Simulation summary

D023 zirconium trialuminide (I4/mmm, #139) by PET-OMATPES (a learned potential that was trained on r2SCAN), at its own relaxed structure and not DFT's -> heat of formation -0.5 eV/atom [observed: formation enthalpy -206 kJ/mol (at 298 K, by solution calorimetry)]